First-principles data

* Tm3Cu3Bi4 (space group I-43d): DFT-r2SCAN (remark: 4f moments left out) net magnetization 0.00 Bohr magnetons per atom
* Dy1 Fe1 O3 (space group Pnma), (100) facet: r2SCAN+U adsorption energy of atomic hydrogen on a surface anion -0.88 eV
* Hf6 N5 (space group C2/m), dilute Dy dopant: DFT-r2SCAN enthalpy of solution of Dy substituting for Hf -0.40 eV, heat of solution of dysprosium on the hafnium sublattice at the solubility limit 0.33 eV, Dy_Hf defect relaxation volume ΔV$_{rel}$ 4.9 Å^3
* La2Al7 (space group C2/m): DFT-r2SCAN average volume per atom 21.3 Å3/atom
* ordoñezite (ZnSb$_2$O$_6$): DFT-HSE06 theoretical direct band gap 2.85 eV, theoretical E$_g$ (with SOC) 2.86 eV, calculated density 6.62 g/cm3, energy above the convex hull of competing phases -117 meV per atom; vs experiment: band gap 3.38 eV (tri-rutile, single crystal, optical absorption), band gap 3.31 eV (single crystal, 295 K, UV-vis absorption edge), density 6.75 g/cm³ (tetragonal, C4 type)
* L10 TiIr, (212) facet: DFT-r2SCAN vacuum work function 4.03 eV
* C1 Nb1 Ti3 (space group C2/m), Ga interstitial: DFT-r2SCAN (remark: with one Nb atom pushed out of its site, with the framework broken) Ga–host binding energy for a single guest atom -0.77 eV
* Mg7 Mo16 O32 Pt1 (space group Fmm2): r2SCAN+U ΔH$_f$ -2.12 eV per atom
* C49 TiSi$_2$, dilute Ir dopant: DFT-PBEsol solution energy of Ir -0.64 eV, E$_{sol}$(Ir) at the solubility limit 0.79 eV, Ir-induced volume change per dopant atom 2.8 Å^3
* Bi1 O1 S1 (space group Cmce), (100) facet: r2SCAN+rVV10 semi-local DFT ionization potential (IP) 4.95 eV, electron affinity (semilocal DFT) 4.32 eV
* Ga1 O64 Si31 (space group C2): DFT-r2SCAN average volume per atom 14.4 Å3/atom
* Ag1 In1 O8 Se2 (space group C2/m), (11-2) facet: DFT-r2SCAN γ$_{surf}$ 0.49 J m⁻²
* N4 Y3 Zr1 (space group Cmmm): DFT-r2SCAN net magnetization 0.00 Bohr magnetons per atom
* As2 S4 Sr1 (space group P1): r2SCAN+rVV10 (remark: with most of the surface rearranged) largest {hkl} Wulff area fraction 19 %, Wulff shape sphericity Ψ 0.92
* Sn2 Te5 (space group C2/m): evGW0 from r2SCAN smallest direct gap from eigenvalue self-consistent GW0 0.89 eV
* MgS2 (space group Pa-3): DFT-r2SCAN calculated density 2.59 g/cm3, energy above the convex hull of competing phases 2 meV per atom, E$_{coh}$ per atom 3.64 eV per atom
* Nb1 Os1 Ta2 (space group Fm-3m), (110) facet: DFT-r2SCAN (remark: on (110), O next to Nb and Ta, H to Os and Ta) r2SCAN activation energy for dissociation of adsorbed H$_2$O 0.26 eV, r2SCAN final-state (FS) energy of H$_2$O split into neighbouring adsorbates -2.78 eV, E$_{TS}$ for H$_2$O dissociation in r2SCAN -0.616 eV
* Al1 Fe3 Tb2 (space group R-3m): DFT-r2SCAN bulk modulus B$_0$ 85 GPa
* ZrTaBe4 (space group F-43m): DFT-r2SCAN (remark: the magnetic order is undecided) net magnetization 0.00 Bohr magnetons per atom
* Cu2BeCl4 (space group I-42m): DFT-r2SCAN average volume per atom 20.0 Å3/atom
* Er2Au (space group Pnma), (001) surface: DFT-r2SCAN vacuum work function 2.93 eV
* C15 LaAl$_2$, (210) facet: r2SCAN+rVV10 vacuum work function 3.33 eV
* As1 S1 Zr1 (space group Immm): DFT-HSE06 theoretical electronic band gap 0.00 eV
* As1 Cu1 Si1 Zr1 (space group P4/nmm), (110) facet: DFT-r2SCAN γ$_{surf}$ 1.54 J m⁻²
* La (space group P-3m1), no spin: DFT-r2SCAN theoretical electronic band gap 0.00 eV; vs experiment: La (phase not stated): band gap 0 eV (a metal, no gap)
* beta-Y$_5$Mg$_{24}$, (211) facet: DFT-r2SCAN γ$_{surf}$ 0.91 J m⁻²
* AgZnGaS3 (space group C2221): DFT-r2SCAN theoretical electronic band gap 1.73 eV
* Cd8Zn3OsTe12 (space group P1): DFT-r2SCAN net magnetization 0.00 Bohr magnetons per atom
* Co14 Pd1 (space group P4$_2$/mnm), (101) facet: DFT-r2SCAN γ$_{surf}$ 2.18 J m⁻²
* Ge3 Ni5 (space group C2/c), N interstitial: DFT-r2SCAN N–host binding energy for a single guest atom -1.90 eV, V(host + one N atom) − V(host) 10.5 Å^3, N-induced change in net cell magnetic moment (one atom added) 0.00 μ_B
* O7 Sc2 Sn2 (space group Pmmn), (201) facet: r2SCAN+rVV10 γ$_{surf}$ 1.08 J m⁻²
* ordered GeTe$_{0.5}$Se$_{0.5}$ (space group Pmc2$_1$): r2SCAN+D4 average volume per atom 26.4 Å3/atom